Within DFT-HSE06, Nb$_4$Mo intermetallic (space group I4/m) ((001) in-plane biaxial strain of -0.5%) is found to have a D(E) averaged from about 0.2 eV below to about 0.2 eV above E$_F$ of 0.983 states/eV per atom.
Within DFT-PBEsol, Pd3Sn (space group Pmmn) is found to have a D(E) averaged from about 0.2 eV below to about 0.2 eV above E$_F$ of 0.378 states/eV per atom.
Al$_2$SiSnSr (space group P3m1) was studied in r2SCAN+SOC, where its D(E) averaged from about 0.2 eV below to about 0.2 eV above E$_F$ equals 0.163 states/eV per atom.
MgMoAu$_2$ intermetallic (space group P4/mmm) was studied in DFT-PBEsol (remark: doubtful), where its D(E) averaged from about 0.2 eV below to about 0.2 eV above E$_F$ equals 0.504 states/eV per atom.
CHf$_3$N$_3$Ti (space group I4mm) was studied in DFT-HSE06, where its D(E) averaged from about 0.2 eV below to about 0.2 eV above E$_F$ equals 0.239 states/eV per atom.
Mg2IrCuN2 (space group Pmmm) was studied in EV93, where its D(E) averaged from about 0.2 eV below to about 0.2 eV above E$_F$ equals 0.279 states/eV per atom.
Within WC, TiNi$_2$ intermetallic (space group Fd-3m) (under uniaxial strain of +1.6% in the [001] direction) is found to have a D(E) averaged from about 0.2 eV below to about 0.2 eV above E$_F$ of 1.343 states/eV per atom.
rock-salt aluminum phosphide was studied in DFT-r2SCAN, where its D(E) averaged from about 0.2 eV below to about 0.2 eV above E$_F$ equals 0.287 states/eV per atom and its Fermi-surface average of v$_F$ equals 6.267 10⁵ m/s.
Within DFT-PBEsol, delafossite CoO$_2$Pd (+1.2% [11-20]/[0001] shear strain) is found to have a D(E) averaged from about 0.2 eV below to about 0.2 eV above E$_F$ of 0.190 states/eV per atom, a Fermi-surface average of v$_F$ of 4.486 10⁵ m/s, a direction-averaged Drude plasma frequency of 3.559 eV, a bulk resistivity × MFP, directional mean of 22.60 10⁻¹⁶ Ω m², a strain energy per atom of 0.281 meV atom⁻¹ and a shearing stress of 0.744 GPa. In experiments on unstrained CoO2Pd (R-3m), the plasma energy is 4.09 eV (single crystal, in the basal plane, Drude fit to the optical conductivity).
Within DFT-r2SCAN, LaYSbN2 (space group I4mm) is found to have a D(E) averaged from about 0.2 eV below to about 0.2 eV above E$_F$ of 0.708 states/eV per atom, a direction-averaged Drude plasma frequency of 3.454 eV, a basal-plane Drude plasma energy ħω_p of 3.908 eV, a Drude plasma energy ħω_p along the c axis of 2.291 eV, a bulk resistivity × MFP, directional mean of 17.57 10⁻¹⁶ Ω m² and a bulk resistivity × MFP, basal plane of 13.72 10⁻¹⁶ Ω m².
Within WC, C$_3$HfNTi$_3$ (space group Amm2) (at the lattice parameters of Ti$_3$NbC$_3$N) is found to have a D(E) averaged from about 0.2 eV below to about 0.2 eV above E$_F$ of 0.228 states/eV per atom.
N$_2$TeZr$_2$ (space group P6$_3$/mmc) ((0001) in-plane biaxial strain of -1%) was studied in r2SCAN+rVV10, where its D(E) averaged from about 0.2 eV below to about 0.2 eV above E$_F$ equals 0.097 states/eV per atom, its strain energy per atom equals 3.213 meV atom⁻¹ and its average in-plane stress (tensile positive) equals -3.136 GPa.
HfIrAuIn intermetallic (space group F-43m) (at the lattice parameters of HfIrCuIn) was studied in rSCAN, where its D(E) averaged from about 0.2 eV below to about 0.2 eV above E$_F$ equals 0.482 states/eV per atom and its Fermi-surface average of v$_F$ equals 5.762 10⁵ m/s.
Within HSEsol, COTi$_4$ (space group P2/m) (at the lattice parameters of Zr$_4$CO) is found to have a D(E) averaged from about 0.2 eV below to about 0.2 eV above E$_F$ of 0.608 states/eV per atom.
PtCu2 (space group Cmcm) was studied in HSE03, where its D(E) averaged from about 0.2 eV below to about 0.2 eV above E$_F$ equals 0.245 states/eV per atom.
Within r2SCAN+rVV10, the niobium titanium germanide NbTiGe (space group I4/mmm) (at the lattice parameters of NbNiGe) is found to have a D(E) averaged from about 0.2 eV below to about 0.2 eV above E$_F$ of 0.713 states/eV per atom.
PtAuBi$_3$ intermetallic (space group P2$_1$/m) was studied in HISS, where its D(E) averaged from about 0.2 eV below to about 0.2 eV above E$_F$ equals 0.333 states/eV per atom.
Within OFR2, WN (tungsten mononitride) (space group Pm-3m) ((001) in-plane biaxial strain of -2%) is found to have a D(E) averaged from about 0.2 eV below to about 0.2 eV above E$_F$ of 0.278 states/eV per atom, a strain energy per atom of 28.89 meV atom⁻¹ and an average in-plane stress (tensile positive) of -20.81 GPa.
Within AM05, delta-titanium nitride (+2.4% [001]/[110] shear strain) is found to have a D(E) averaged from about 0.2 eV below to about 0.2 eV above E$_F$ of 0.402 states/eV per atom, a Fermi-surface average of v$_F$ of 7.242 10⁵ m/s, a direction-averaged Drude plasma frequency of 7.873 eV, a bulk resistivity × MFP, directional mean of 5.945 10⁻¹⁶ Ω m², a strain energy per atom of 2.911 meV atom⁻¹ and a shearing stress of 4.074 GPa. Experiment gives unstrained TiN (Fm-3m) a plasma energy of 7 eV.
Within DFT (LDA), WNb$_2$Rh$_3$ intermetallic (space group P4/mmm) is found to have a D(E) averaged from about 0.2 eV below to about 0.2 eV above E$_F$ of 0.778 states/eV per atom.
MgZr2Zn (space group P4mm) was studied in DFT-PBEsol, where its D(E) averaged from about 0.2 eV below to about 0.2 eV above E$_F$ equals 0.723 states/eV per atom, its Fermi-surface average of v$_F$ equals 3.478 10⁵ m/s, its G$_H$ equals 37.59 GPa, its VRH Young's modulus equals 97.07 GPa, its elastic constant C$_{11}$ equals 119.2 GPa and its elastic constant C$_{12}$ equals 45.68 GPa.
Within DFT (LDA), NbMn$_4$Al intermetallic (space group F-43m) is found to have a D(E) averaged from about 0.2 eV below to about 0.2 eV above E$_F$ of 1.486 states/eV per atom, a largest local spin magnetic moment μ$_{spin}$ of 0.001 μB and a spin polarisation near the Fermi level of 54.21 %.
Within DFT-PBEsol, Hf$_3$Cu$_2$Zn intermetallic (space group P4/mmm) is found to have a D(E) averaged from about 0.2 eV below to about 0.2 eV above E$_F$ of 1.105 states/eV per atom, a spin polarisation near the Fermi level of -3.68 % and a largest local spin magnetic moment μ$_{spin}$ of 0.268 μB.
Within WC, γ′-AlPt$_3$ is found to have a D(E) averaged from about 0.2 eV below to about 0.2 eV above E$_F$ of 0.682 states/eV per atom and a Fermi-surface average of v$_F$ of 3.846 10⁵ m/s.